formula, space group, system, expt., theory, remark, theoretical band gap [eV]
YScIr, Pnma, -, -, HISS, -, 0.00
ordered Hf₀.₅Zr₀.₅TiSnS₆, P1, -, -, optB86b-vdW, -, 0.46
MgCd2Zn5O8, Pm, -, -, hybrid DFT (HSE06), -, 2.05
Mn₃Sn (101̄0) surface, P6₃/mmc, 4.6 Å thick, -, hybrid DFT (HSE06), -, 0.00
BaIrPdIn₂ (1 0 0) surface, P4/nmm, 4.7 Å thick, -, HSEsol+SOC, -, 0.00
CsCu₅Se₃ (1 0 0) surface, Pmma, 19.8 Å thick, bulk CsCu5Se3 (Pmma): band gap = 1.4 eV (optical absorption), DFT (PBEsol), -, 0.00
NiBi₃ (0 1 0) surface, Pnma, 10.2 Å thick, "bulk NiBi3 (orthorhombic, Pnma): band gap = 0 eV (a metal, no gap)", hybrid DFT (HSE06), -, 0.00
AgAl, P6₃/m, -, -, hybrid DFT (HSE06), -, 0.00
Ru (0001) surface, R3̄m, 4.3 Å thick, "bulk Ru (phase not stated): band gap = 0 eV (a metal, no gap)", DFT (PBEsol), -, 0.00
Ba2MgF6, -, "(100) film, about 8 Å thick (on the ordered crystal's own axes), with H for the outermost F", -, HISS, -, 4.71
Zr₃NbC₂N₂ (112̄0) surface, P6̄m2, 4.8 Å thick, -, DFT (PBEsol), -, 0.00
GdAuSn, P6₃mc, -, -, HISS, -, 0.00
MnAsS₄, C2/m, -, -, rev-vdW-DF2, -, 0.00
ScTiCo₂, P4/mmm, -, -, DFT (LDA), -, 0.00
ZrCu₂Zn (1 1 0) surface, Fm3̄m, 6.5 Å thick, -, MS1, -, 0.00
Ca5Mg, P-6m2, -, -, MVS, -, 0.00
YHBrI, P6₃mc, -, -, HSE06+D3, -, 4.09
ordered WSTe₀.₂₅Se₀.₇₅, Cm, -, -, HSE06+D3(BJ), -, 0.99
Y₂Rh₂Zn (0 1 0) surface, Immm, 11.6 Å thick, -, optB88-vdW, -, 0.00
VMnRuCo (1 1 0) surface, F4̄3m, 6.2 Å thick, -, DFT (PBEsol), doubtful, 0.00
Sb₂Se₃, C2/m, -, "Sb2Se3 (phase not stated): band gap = 1.2 eV (direct, approximate)", r2SCANh, -, 0.41
LaO₂ (0 1 0) surface, C2/m, 10.2 Å thick, -, r2SCAN+rVV10+SOC, -, 3.00
CaYPS, R3m, -, -, GLLB-SC, -, 1.67
InAlS2Se, Cmc21, -, -, HSE12, -, 2.97
Ga₂Ti₂O₇ (0 1 0) surface, P2₁/c, 4.9 Å thick, -, hybrid DFT (HSE06), -, 4.57
KAuBr₃, C2/m, -, -, vdW-DF3-opt2, -, 0.72
RhCo₂ (1 0 0) surface, P4/nmm, 5.2 Å thick, -, DFT (r2SCAN), -, 0.00
Cr₈Ru (1 1 0) surface, I4/mmm, 18.1 Å thick, -, DFT (PBEsol), -, 0.00
Ca₃Mg₂Ag (1 1 0) surface, P4/mmm, 10.5 Å thick, -, DFT (LDA), -, 0.00
BaVNiAs₂ (1 0 0) surface, I4̄m2, 4.0 Å thick, -, hybrid DFT (HSE06), -, 0.74
DyOF (0001) surface, R3̄m, 6.3 Å thick, -, PBEsol+SOC, -, 0.00
LiBeN, P21/c, "(001) surface, 7.1 Å film", -, DFT (r2SCAN), -, 1.70